| formula | space group | system | functional | volume [Å³/atom] | experimental value |
|---|---|---|---|---|---|
| CsHSO4 | P21/c | -0.5% biaxial strain in the (100) plane | PET-OMAD-S (machine-learned potential) | 16.3 | unstrained CsHSO4 (P21/c): volume = 16.34 Å³/atom (diffraction) |
| Pb3Se2Te | C2/m | -1% biaxial strain in the (001) plane | GFN1-xTB (tight binding) | 27.1 | - |